Computed values

Formula & Symmetry & System & observed & Method & Remark & Result \\
\hline
intermetallic Ta₃Mo₅ & Cmmm & neutral Mo-on-Ta antisite defect (MoTa) (site 2 of 2), simulation box of 32 atoms & - & GGA-PBEsol & - & density of states within about 0.4 eV of the Fermi level 0.541 states/eV per atom \\
KAgSe & P4/nmm & - & - & GGA-PBEsol & - & shear modulus (Hill average) 14.96 GPa; Young's modulus (Hill average) 38.60 GPa; elastic constant C11 59.37 GPa; elastic constant C12 11.24 GPa; elastic constant C13 22.14 GPa; elastic constant C33 45.70 GPa \\
RbInBiH (rubidium indium bismuth hydride) & R3m & neutral Bi monovacancy (VBi), 32 atoms per supercell, pure elements as reference & - & N12 & doubtful: it includes the strain energy of another functional's geometry & formation energy 1.66 eV \\
intermetallic Ti₃TaAl₄ & C2/m & Zn substitutional on Al (ZnAl) (site 1 of 2), site fraction 1/16 & - & TM & - & density of states within about 0.4 eV of the Fermi level 0.752 states/eV per atom \\
gallium(III) arsenate & C222₁ & - & GaAsO4 (P3121): volume = 13.63 Å³/atom (293 K, diffraction) & GGA-PBEsol & - & volume 15.0 Å³ per atom \\
CaTiSb₂ (calcium titanium antimonide) & R3m & (112̄0)-oriented surface, 4.0 Å thin film & - & PET-OMat-S (machine-learned potential) & - & surface energy 0.52 J/m² \\
HgZn₃S₃Se(112̄0) surface & R3m & 7.8 Å thin film & - & HSE & - & ionization energy 6.48 eV \\
scheelite-type barium tungsten oxide & - & Mn substitutional on W (MnW), site fraction 1/4 & - & HSE & doubtful & calculated widest gap near the Fermi level 2.080 eV \\
intermetallic IrPt & - & film, in (001) orientation,, thickness ≈ 8 Å, Rh substituted for the outermost Ir & - & r²SCAN & - & density of states within about 0.2 eV of the Fermi level 1.272 states/eV per atom \\
Zr₆SiSb₂(101̄0) surface & P6̄2m & 19.5 Å thin film & - & HSE & - & work function 3.77 eV \\
Mg3CdSc6Ag2 & I4mm & - & - & MACE-MPA-0 (machine-learned potential) & - & volume 22.0 Å³ per atom \\
intermetallic IrPtNi₂Al₄(100) surface & I4mm & 8.1 Å thin film & - & OFR2 & - & work function 4.87 eV \\